Simulation summary

According to r²SCAN, TaMo3 (space group Fm-3m, #225) has a cell volume per atom of 16 Å³/atom. At the r²SCAN+D3(BJ)-ATM level, Ca2InSbO6 (space group C2/m, #12) (remark: doubtful: it includes the strain energy of another functional's geometry) shows a formation energy of -2.5 eV atom⁻¹. According to GFN1-xTB (tight binding), Ga3AlBP5 (space group Imm2, #44) (remark: without LO-TO splitting) has a highest phonon wavenumber at q = 0 (without LO–TO splitting) of 576 cm-1. At the PET-OMat-S (machine-learned potential) level, ZrAuGa (space group F-43m, #216) shows a formation energy of -0.6 eV atom⁻¹. According to r²SCAN, strontium monoaluminate (SrAl2O4) (space group C2, #5) (under biaxial strain of -0.75% in the (010) plane) has a computed energy band gap of 4.9 eV. As measured, unstrained SrAl2O4 (P21) has a band gap of 6.5 eV. According to HISS, K2H2TeS (space group Cm, #8) (remark: doubtful) has a ΔE_mix vs. P1 KHTe and P1 KHS of 11.59 meV per atom. At the HSE level, MnSi2 (space group P6222) shows a density of states within about 0.2 eV of the Fermi energy of 0.127 states/eV per atom, a spin polarization around the Fermi energy of 97.69 % and a max. atomic spin moment ms of 1.375 μ_B. According to HSE, K2SnMg2Te4 (space group C2/m, #12) (remark: without LO-TO splitting) has a highest phonon wavenumber at q = 0 (without LO–TO splitting) of 296 cm-1. At the r²SCAN+SOC level, LiGaSnS4 (space group I-4) shows a computed min. direct gap of 2.747 eV. At the r²SCAN level, YAg5Sb (space group P4/mmm, #123) shows a cell volume per atom of 22 Å³/atom. At the optB88-vdW level, LaLuAg2O2 (space group Imma, #74) shows a density of states within about 0.4 eV of the Fermi energy of 0.241 states/eV per atom. According to HSE12, Y3Sc2InN6 (space group P4/mmm, #123) has a B0 of 188 GPa. At the r²SCAN level, Sn5Si3 (space group P-43m, #215) shows a formation energy of 0.1 eV atom⁻¹. At the HSE level, ScPtCo2 (space group P4/mmm, #123) (under 10 GPa pressure) shows a cell volume per atom of 14 Å³/atom. According to rMS-RPBEl, ZnHfN2 (space group P3m1, #156) (+4.5% uniaxial deformation along [0001]) has a cell volume per atom of 13 Å³/atom. According to HSE03, BaMgAu2 (space group R-3m, #166) (remark: without LO-TO splitting) has a highest phonon wavenumber at q = 0 (without LO–TO splitting) of 240 cm-1.